Calculations on barium antimonate in #162 (+0.8% (0001) biaxial strain) with DFT (PBEsol) yield a calculated band gap of 2.85 eV. Calculations on ordered Hf$_{0.5}$Zr$_{0.5}$O$_2$ in #115 with r2SCAN meta-GGA yield a calculated band gap of 4.84 eV. Experimentally, GaP (P63mc) has a band gap of 2.19 eV (nanostructure, film, 10 K, photoluminescence excitation). Calculations on wurtzite GaP in P63mc with DFT (PBE) yield a calculated band gap of 1.39 eV. With r2SCAN meta-GGA, we obtain for CsLiTa2O6 in Fm-3m a calculated band gap of 2.55 eV. Experiment gives Al2O3 (R-3c) a band gap of 8.7 eV (α, single crystal). With rSCAN, we obtain for sapphire (alumina) a calculated band gap of 7.00 eV. Calculations on copper indium oxide in #156 with PBE+U yield a calculated band gap of 0.00 eV. Calculations on CoNiSi4 in P4/nmm (+1.8% shear strain between [001] and [100]) with RPBE yield a calculated band gap of 0.00 eV. Calculations on BiFeTe3 in Pm-3m with WC yield a calculated band gap of 0.00 eV. Experimentally, MgSe (F-43m) has a band gap of 4.0 eV (zincblende). With HSE06@PBE, we obtain for zinc blende magnesium selenide a calculated band gap of 3.56 eV. With vdW-DF, we obtain for Co2Ni2GeSi3 in Pm a calculated band gap of 0.00 eV. Experiment gives unstrained SnO2 (P42/mnm) a band gap of 3.5 eV (approximate). Calculations on rutile SnO2 in P42/mnm (+2% biaxial strain in the (001) plane) with HSE06@PBE yield a calculated band gap of 2.17 eV. In the lab, SrO (Fm-3m) at ambient pressure shows a band gap of 5.8 eV. Calculations on rock-salt SrO in Fm-3m (at 4 GPa) with HSE06@PBE yield a calculated band gap of 5.01 eV. With DFT-LDA, we obtain for Re$_3$Co$_3$Pt$_2$ in #38 a calculated band gap of 0.00 eV. In the lab, BaTiO3 (tetragonal, P4mm) shows a band gap of 3.3 eV. Calculations on BaTiO3 in Amm2 with GW (G0W0@PBE) yield a calculated band gap of 3.55 eV. With r2SCAN meta-GGA, we obtain for NaLiAu$_2$Ge$_2$ in #44 ((100) biaxial strain, ε$_∥$ = +2.4%, ε$_⊥$ = 0) a calculated band gap of 0.00 eV. In experiments on unstrained GeS (phase not stated), the band gap is 1.65 eV (indirect, bulk). With DFT-LDA, we obtain for germanium monosulfide in #160 (-1% (0001) biaxial strain) a calculated band gap of 0.52 eV. Experiment gives Ga2PAs (alloy, F-43m) a band gap of 2.0 eV (300 K). With DFT-LDA, we obtain for Ga2PAs in P3m1 a calculated band gap of 0.75 eV. With HSE06@PBE, we obtain for CsNaGeAs$_2$ in #46 a calculated band gap of 1.35 eV. Calculations on CsCdI$_2$Br in #47 (ε_[010] = +1.2%, uniaxial) with HSE06@PBE yield a calculated band gap of 2.19 eV. Calculations on MnFePtNi in Cmmm with AM05 yield a calculated band gap of 0.00 eV. Calculations on a 2D slab of CuTe$_2$Cl (under an in-plane biaxial strain of +2.4%) with DFT (PBEsol) yield a calculated band gap of 1.02 eV. Measurements on Mg0.5Zn0.5O (alloy, P63mc) find a band gap of 4.5 eV (film). Calculations on ordered Mg$_{0.5}$Zn$_{0.5}$O in #166 with DFT (PBE) yield a calculated band gap of 2.22 eV. With DFT (PBEsol), we obtain for Ba$_2$ScNbO$_6$ in #123 (ε_[110] = +1%, uniaxial) a calculated band gap of 0.56 eV. With PBE0@PBE, we obtain for ordered CsCl$_{0.5}$Br$_{0.5}$ in #99 (-1% (001) biaxial strain) a calculated band gap of 6.36 eV. With PBEsol+D3, we obtain for Ga$_2$Al$_2$Sb$_3$As in #160 (+1% (11$\bar{2}$0) biaxial strain) (remark: doubtful: the gap is so narrow that the bands may be crossed or inverted) a calculated band gap of 0.02 eV. Experiment gives Ga3P2Sb (alloy, F-43m) a band gap of 1.7 eV (film, spectroscopic ellipsometry). With r2SCAN+D3(BJ), we obtain for Ga$_3$P$_2$Sb in #156 a calculated band gap of 0.17 eV. With r2SCAN meta-GGA, we obtain for HfSnO$_4$ in #166 a calculated band gap of 2.83 eV. Calculations on SnGeSe2 in Pmn21 with PBE0@PBE yield a calculated band gap of 1.42 eV. Calculations on B$_2$PN in #115 with WC yield a calculated band gap of 0.33 eV. With HSE06 hybrid DFT, we obtain for Pb$_4$SnS$_2$Te$_3$ in #12 ((001) biaxial strain, ε$_∥$ = +1%, ε$_⊥$ = 0) a calculated band gap of 0.44 eV. With r2SCAN meta-GGA, we obtain for HfPb$_4$Ge$_5$ in #82 a calculated band gap of 0.22 eV. Measurements on unstrained ZnO (P63mc) find a band gap of 3.4 eV. Calculations on rock salt zinc oxide in #225 (+1.6% (001) biaxial strain) with GW (G0W0@LDA) yield a calculated band gap of 2.46 eV.